Calculated properties

GaP3Sb2 in #119 / PET-OMAD-S (machine-learned potential) / V/N: 24.6 Å³/atom
GePd4Si3 in #146 / PBEsol / V/N: 14.4 Å³/atom
zinc indium selenide (ZnIn2Se4) in #39, +1.2% biaxial strain in the (001) plane / PBEsol / V/N: 26.8 Å³/atom [measured: unstrained ZnIn2Se4 (I-4): volume 26.60 Å³/atom (diffraction)]
YSc6N7 in C2/m, -1% biaxial strain in the (010) plane / MACE-MPA-0+D3(BJ) (machine-learned potential) / V/N: 11.5 Å³/atom
AlB2-type molybdenum diboride / PBEsol / V/N: 8.6 Å³/atom [measured: volume 8.36 Å³/atom (diffraction)]
Zr2HfO6 in P-3m1 / r2SCAN / V/N: 10.9 Å³/atom
Y2InGaO6 in R3, at 16 GPa / LDA / V/N: 11.4 Å³/atom
Cd2O4SnZn in #25 / PBE / V/N: 16.3 Å³/atom